Simulation summary

In experiments on unstrained O2Zr (P21/c), the volume is 11.74 Å³/atom (diffraction). When anatase-type O2Zr (uniaxially strained by +3% along [001]) is calculated with PET-OMat-S+D3(BJ) (machine-learned potential), the cell volume per atom is 14.5 Å³ per atom. In experiments on unstrained BaO3Ti (Amm2), the volume is 12.87 Å³/atom (diffraction). We ran LDA on orthorhombic perovskite BaO3Ti (uniaxially strained by +0.75% along [001]) and found that its cell volume per atom is 12.4 Å³ per atom. We ran MACE-MPA-0 (machine-learned potential) on MgNiFe4O8 (R3m) and found that its cell volume per atom is 11.2 Å³ per atom. In the lab, unstrained Fe5Si3 (P63/mcm) shows a volume of 11.58 Å³/atom (diffraction). When Fe5Si3 (P63/mcm) (-1.2% biaxial strain in the (0001) plane) is calculated with PET-OMat-S (machine-learned potential), the cell volume per atom is 11.1 Å³ per atom. When O6Sr2TiZr (#99) is calculated with PBEsol, the cell volume per atom is 13.0 Å³ per atom. Experimentally, FePt (P4/mmm) has a volume of 13.70 Å³/atom (diffraction). We ran LAK on L10 FePt (#123) and found that its cell volume per atom is 14.5 Å³ per atom. We ran PET-OMat-S (machine-learned potential) on BiCuSeTe (#26) (biaxially strained by +2% in the (100) plane) and found that its cell volume per atom is 29.5 Å³ per atom. When ordered Mg0.5Zn0.5Te (#156) is calculated with PBEsol, the cell volume per atom is 30.6 Å³ per atom. When Ge2PbSi (#156) is calculated with r²SCAN, the cell volume per atom is 26.2 Å³ per atom. We ran r2SCAN+D3(BJ) on BGaP2 (#115) and found that its cell volume per atom is 15.6 Å³ per atom. When Mo2SSe7W2 (#8) (biaxially strained by -0.75% in the (100) plane) is calculated with GFN1-xTB (tight binding), the cell volume per atom is 18.8 Å³ per atom. Experimentally, Ag3Sb (Pmm2) has a volume of 18.69 Å³/atom (diffraction). When Ag3Sb (#194) is calculated with PET-OMAD-S (machine-learned potential), the cell volume per atom is 20.3 Å³ per atom. When Co8Ta3Ti (#156) (uniaxially strained by +0.75% along [0001]) is calculated with PBEsol, the cell volume per atom is 12.1 Å³ per atom. We ran PBE on TaV3C4 (Cmmm) and found that its cell volume per atom is 9.6 Å³ per atom. We ran r²SCAN on ZrSiC2 (P63mc) and found that its cell volume per atom is 13.4 Å³ per atom. We ran PET-OMAD-S (machine-learned potential) on ordered InP0.5As0.5 (#115) (biaxially strained by -3% in the (001) plane) and found that its cell volume per atom is 26.0 Å³ per atom. In experiments on AsIn (F-43m), the volume is 27.79 Å³/atom (diffraction). We ran r2SCAN+D3(BJ) on zinc-blende AsIn and found that its cell volume per atom is 28.1 Å³ per atom. We ran MACE-MPA-0 (machine-learned potential) on ordered YIn0.5Ga2.5 (#139) and found that its cell volume per atom is 20.6 Å³ per atom. We ran MACE-MPA-0 (machine-learned potential) on BaNbO4Sr (#107) and found that its cell volume per atom is 15.9 Å³ per atom. We ran PBE on Al6CoIr5 (#65) and found that its cell volume per atom is 13.4 Å³ per atom. We ran PBEsol on Cd4S6Sn (#9) and found that its cell volume per atom is 24.1 Å³ per atom. When CNTaV (#156) is calculated with LDA, the cell volume per atom is 9.7 Å³ per atom. As measured, AlAs (F-43m) has a volume of 22.67 Å³/atom (diffraction). We ran GFN1-xTB (tight binding) on SC16 AlAs and found that its cell volume per atom is 19.4 Å³ per atom. Measurements on AlMo4S8 (F-43m) find a volume of 17.65 Å³/atom (diffraction). When lacunar spinel AlMo4S8 (#216) is calculated with MACE-MPA-0 (machine-learned potential), the cell volume per atom is 18.1 Å³ per atom.